With HSE06, we obtain for Mg2Cd3Se5 (I-4m2) a calculated energy band gap of 2.2 eV.
With optB88-vdW, we obtain for Ni₃In₂Bi (P6̄m2, hexagonal) (remark: doubtful) a N(E) within ~0.2 eV of EF of 0.491 states/eV per atom.
Calculations on SnPb3Ge4Si4 (P1) with LAK yield a N(E) within ~0.4 eV of EF of 0.066 states/eV per atom.
Calculations on nitrous oxide (N₂O) (Pnma, orthorhombic) (at 4 GPa) with HSE06+D3 yield a calculated energy band gap of 7.3 eV.
With GGA-PBEsol, we obtain for ZnCd2Al2S6 (P1) a heat of formation of -0.9 eV/atom.
With optB88-vdW, we obtain for MgYScPt₂ (I4̄m2, tetragonal) (+1% biaxial strain in the (001) plane) a N(E) within ~0.2 eV of EF of 0.740 states/eV per atom.
Calculations on Mg₃Mn₃Se₄Te₂ (P3m1, trigonal) (+3% biaxial strain in the (0001) plane) with AM05+U+SOC (remark: not the ground state) yield a maximum local spin moment of 4.633 μB and a max. abs. orbital moment on a single atom of 0.011 μB.
Calculations on Ta₃W₄Mo (Pmm2, orthorhombic) with PET-OMAD-S (machine-learned potential) (remark: without LO-TO splitting) yield a top zone-centre optical mode of 250 1/cm.
Calculations on CrB-type ScSi (Cmcm) with TM yield a calculated energy band gap of 0.0 eV. Measurements on it find a band gap of 0 eV (metallic, no gap).
With WC, we obtain for cubic perovskite strontium ferrate(IV) (Pm3̄m, cubic) (+3% uniaxial strain along [001]) a N(E) within ~0.2 eV of EF of 0.228 states/eV per atom, a spin polarisation in the vicinity of the Fermi level of -28.38 % and a maximum local spin moment of 2.783 μB. When unstrained SrFeO3 (cubic perovskite, Pm-3m) is measured, the ordered moment is 2.96 μB (single crystal, for Fe, 2 K, single-crystal neutron diffraction).
Calculations on CuAl2-type In₂Cu (I4/mcm, tetragonal) (+3% shear strain between [001] and [100]) with GGA-PBEsol yield a N(E) within ~0.2 eV of EF of 0.369 states/eV per atom, an E_strain of 1.130 meV per atom and a shearing stress of 0.729 GPa.
Calculations on CdZn₃S₃Te (Cm, monoclinic) with r²SCANh yield a calculated energy band gap of 1.3 eV.
With M06-SX, we obtain for Sc₂S (P3̄m1, trigonal) a N(E) within ~0.2 eV of EF of 0.658 states/eV per atom.
Calculations on C₂Cl₄S₂ (P2₁/c, monoclinic) (at 3 GPa) with r²SCAN+D3(BJ) yield a minimum optical phonon frequency ω_min at the Γ point (imaginary modes negative) of 46.98 1/cm.
Calculations on ZrMoNi₂Ge₄ (P4mm, tetragonal) with MACE-MPA-0 (machine-learned potential) (remark: without LO-TO splitting) yield a top zone-centre optical mode of 259 1/cm.
Calculations on InGaAlBAs₄ (I4̄, tetragonal) (on the lattice of InGaAlBP4) with r²SCAN (remark: without LO-TO splitting) yield a top zone-centre optical mode of 641 1/cm.
Calculations on YMgAl₄ (F4̄3m, cubic) with r²SCAN yield a V/N of 19 A^3/atom.
With rMGGAC, we obtain for BaCu₂GeS₃Se (P1, triclinic) a calculated energy band gap of 1.0 eV.
With LDA, we obtain for ScHf₃Zr₂ (P6̄2m, hexagonal) a N(E) within ~0.2 eV of EF of 0.707 states/eV per atom.
Calculations on SrRhSn (P4/nmm, tetragonal) (+2% uniaxial strain along [110]) with GGA-PBEsol yield a minimum optical phonon frequency ω_min at the Γ point (imaginary modes negative) of 74.40 1/cm.
Calculations on Rb₂Cs₂HgP₂ (R3̄m, rhombohedral) with HSE06 yield a calculated energy band gap of 1.4 eV.
With r²SCAN, we obtain for SrGaSb (P3m1) (remark: without LO-TO splitting) a top zone-centre optical mode of 172 1/cm.
Calculations on KNbO₂ (R3m, rhombohedral) with vdW-DF-cx yield an electron effective mass of 0.72 m_e.
With r²SCAN+rVV10, we obtain for Y₂AlInBr₈ (P1̄, triclinic) a minimum optical phonon frequency ω_min at the Γ point (imaginary modes negative) of -62.75 1/cm.
With HSEsol, we obtain for 10H-zinc sulfide (-2.4% biaxial strain in the (0001) plane) a calculated energy band gap of 3.3 eV. Experiment gives unstrained ZnS (zinc blende, F-43m) a band gap of 3.7 eV.
Calculations on BaSrZnAg (F4̄3m, cubic) with HSE06 (remark: without LO-TO splitting) yield a top zone-centre optical mode of 103 1/cm.
Calculations on ZnIn2Se4 (Fd-3m) with TASK yield a calculated smallest direct gap of 1.605 eV. In the lab, ZnIn2Se4 (phase not stated) shows a smallest direct gap of 2.0 eV.
With GGA-PBEsol, we obtain for YNi₂Al (P4/mmm, tetragonal) a bulk modulus B of 115 GPa.
Calculations on Pt₂CuGe (Cmmm, orthorhombic) with GGA-PBEsol yield a minimum optical phonon frequency ω_min at the Γ point (imaginary modes negative) of -69.73 1/cm.
With PBE0, we obtain for SnHgS₂ (R3m, rhombohedral) a calculated smallest direct gap of 1.887 eV.
With PET-OMAD-S (machine-learned potential), we obtain for NaCaTeI (R3m) a bulk modulus B of 19 GPa.
Calculations on MgAgNiAl (F4̄3m, cubic) with GGA-PBEsol yield a V/N of 15 A^3/atom.